NiPd7 (Fm-3m) by r2SCAN => magnetic moment per atom 0.4 Bohr magnetons per atom
CoIrPt<sub>6</sub> (I4/mmm), 193Ir Mössbauer parameters by r2SCAN => quadrupolar splitting for Ir -0.94 mm/s, zz component of the Ir electric-field-gradient tensor in its principal axis system -6.08 ×10²¹ V/m², asymmetry parameter of the electric field gradient at Ir 0.00
Sb<sub>2</sub>Sn<sub>2</sub>Te<sub>5</sub> (P-3m1), positive charge carriers (holes) by r²SCAN + SOC (remark: The undoped crystal's own electrons and holes change the coefficient by 10 μV/K or more up to 10¹⁸ per cm³ at 300 K, up to 10¹⁹ at 600 K and up to 10²⁰ at 900 K, and the second set's often at heavier doping and lower temperature too. Those values hang on the gap, and on giving electrons and holes the same relaxation time. r2SCAN usually makes a gap too narrow. HSE06 gives these bands a gap of 0.15 eV) => Seebeck coefficient S at T = 900 K and doping concentration 1e+21 cm⁻³ 91 uV/K
Cu<sub>2</sub>IrSc<sub>8</sub> (C2/m), 193Ir Mössbauer parameters by r2SCAN => quadrupolar splitting for Ir -2.03 mm/s, zz component of the Ir electric-field-gradient tensor in its principal axis system -11.7 ×10²¹ V/m², asymmetry parameter of the electric field gradient at Ir 0.90
CoPt<sub>6</sub>Rh (P4/mmm) by r²SCAN + SOC => Co orbital moment for magnetization along the c axis 0.079 μB, Rh orbital moment for magnetization along the c axis 0.024 μB, μ<sub>orb</sub> of Co (spins ∥ [110]) 0.067 μB, μ<sub>orb</sub> of Rh (spins ∥ [110]) 0.044 μB
Bi2TeS2 (R3m), Pb on Bi's site, site 3a at 0 0 0.21 by HSE06 => E(+3/−1) - E<sub>VBM</sub> 0.24 eV, E<sub>CBM</sub> - E(+3/−1) 0.91 eV
Hf3N4 (C2/m), interstitial N, in the growth that favours it most by r²SCAN with HSE06 band edges (remark: further charges may be stable) => E<sub>form</sub> at the VBM (q = +3) 1.20 eV, E<sub>form</sub> at the VBM (q = +2) 1.54 eV
F<sub>3</sub>N<sub>2</sub>OSr<sub>6</sub> (C2/m) by r2SCAN => calculated band gap E<sub>g</sub> 0.8 eV
ZrSiO4 (I41/amd), F on O's site next to F on O's site by PBE0 (remark: the host may rearrange around F_O–F_O(-1); the host may rearrange around F_O(-1)) => association energy for (F<sub>O</sub>-F<sub>O</sub>)<sup>-1</sup> from F<sub>O</sub><sup>-1</sup> + F<sub>O</sub><sup>0</sup> (> 0 is attractive) 0.71 eV
FeIrSe<sub>4</sub> (P2<sub>1</sub>/c) by r²SCAN + SOC => μ<sub>orb</sub> of Fe (spins ∥ [−0.29 0 1]) 0.082 μB, Fe orbital magnetic moment (spin quantization axis along b) 0.067 μB
Cd<sub>2</sub>HgSeTe<sub>2</sub> (Cmc2<sub>1</sub>) by r²SCAN+rVV10 => root-mean-square displacement of Hg along one axis at 0 K 0.049 angstrom, root-mean-square displacement of Cd along one axis at 0 K 0.050 angstrom, root-mean-square displacement of Te along one axis at 0 K 0.043 angstrom, root-mean-square displacement of Se along one axis at 0 K 0.047 angstrom
Fe<sub>2</sub>MnRh<sub>9</sub> (P4/mmm) by r²SCAN + SOC => Mn orbital moment for magnetization along the c axis 0.021 μB, Fe orbital moment for magnetization along the c axis 0.060 μB, orbital magnetic moment of manganese with spins along the a axis 0.024 μB, orbital magnetic moment of iron with spins along the a axis 0.061 μB
honeycomb lithium iridate by optB88-vdW => spin moment per Ir atom 0.00 μB; vs measured: ordered moment = 0.4 μB (for Ir, 5.9 K, neutron powder diffraction)
CrMg<sub>3</sub>N<sub>3</sub> (Cmcm) by r²SCAN shifted to the HSE06 gap => α<sub>dir</sub>(589 nm) 24 per μm
I<sub>12</sub>La<sub>6</sub>NaOs (R-3), 189Os Mössbauer parameters by r²SCAN+rVV10 => e²qQ for Os -0.27 mm/s, zz component of the Os electric-field-gradient tensor in its principal axis system -0.37 ×10²¹ V/m², asymmetry parameter of the electric field gradient at Os 0.00
Co<sub>2</sub>GaLa<sub>2</sub> (P4/mbm) by r²SCAN + SOC => orbital magnetic moment of lanthanum with spins along the a axis -0.004 μB
FeMgSc<sub>2</sub> (P4/mmm) by r²SCAN + SOC => Fe orbital moment for magnetization along the c axis 0.051 μB, orbital magnetic moment of iron with spins along the a axis 0.053 μB
AlGeO<sub>3</sub> (P-31m), C substituting for O (CO) by r²SCAN with HSE06 band edges => E(+4/+2) - E<sub>VBM</sub> 0.13 eV
Cu6AuZn12 (R-3), 197Au Mössbauer spectrum by r2SCAN => quadrupolar splitting for Au 0.23 mm/s, zz component of the Au electric-field-gradient tensor in its principal axis system 2.12 ×10²¹ V/m², asymmetry parameter of the electric field gradient at Au 0.00
monoclinic Ni<sub>3</sub>Sn<sub>4</sub>(100) on an orthorhombic BiNbO<sub>4</sub>(100) substrate by r²SCAN+rVV10 (remark: this method failed a lab check: work of separation) => interface separation energy 0.76 J/m²
protactinium pentachloride (C2/c), positive charge carriers (holes) by r²SCAN + SOC => Seebeck coefficient S at T = 300 K and doping concentration 1e+21 cm⁻³ 102 uV/K
cuprite Cu<sub>2</sub>O(110) on a cubic InP(110) substrate by r²SCAN+rVV10 => interface separation energy 1.34 J/m², potential step due to the interface dipole -0.32 eV
AuRb<sub>4</sub>Sb (C2/c), 197Au Mössbauer parameters by r2SCAN => quadrupolar splitting for Au -2.14 mm/s, zz component of the Au electric-field-gradient tensor in its principal axis system -20.1 ×10²¹ V/m², asymmetry parameter of the electric field gradient at Au 0.07
Au<sub>2</sub>HfPt<sub>5</sub> (I4/mmm) by r2SCAN => unsigned quadrupole coupling constant (QCC) of Au 31.3 MHz, highest Au NQR frequency 15.6 MHz
AcCoO<sub>6</sub>Pu (C2) by r²SCAN+U => Co spin moment magnitude (with SOC) 2.60 μB, Pu spin moment magnitude (with SOC) 1.08 μB
BBa<sub>2</sub>FN<sub>2</sub> (Pnma), positive charge carriers (holes) by HSE06 + SOC => (S²σ/τ)_max at T = 900 K 28 ×10¹⁰ W/(m K² s)
Ag3Au2Zn3 (Pmmm), 197Au Mössbauer spectrum by r2SCAN => quadrupolar splitting for Au -0.77 mm/s, zz component of the Au electric-field-gradient tensor in its principal axis system -6.50 ×10²¹ V/m², asymmetry parameter of the electric field gradient at Au 0.84
GaPdPt (Pnma) by r2SCAN => zz component of the Pt electric-field-gradient tensor in its principal axis system -12.8 ×10²¹ V/m², asymmetry parameter of the electric field gradient at Pt 0.42
Cl<sub>6</sub>Eu<sub>2</sub>Rb (P-31m) by r²SCAN+rVV10 => ⟨q<sub>Bader</sub>⟩(Rb) 0.88 e, ⟨q<sub>Bader</sub>⟩(Eu) 1.86 e, ⟨q<sub>Bader</sub>⟩(Cl) -0.77 e
α-Ta(100) on a trigonal SiO<sub>2</sub>(01-11) substrate by r²SCAN+rVV10 (remark: this method failed a lab check: work of separation) => interface separation energy 2.21 J/m²
Cr<sub>3</sub>Ga (Pm-3n) by r²SCAN + SOC => μ<sub>orb</sub> of Cr (spins ∥ [1 −1 −1]) -0.012 μB, μ<sub>orb</sub> of Cr (spins ∥ [110]) -0.012 μB
FeGeOTe (Pbcm) by r²SCAN+rVV10 shifted to the HSE06 gap => α<sub>dir</sub>(589 nm) 63 per μm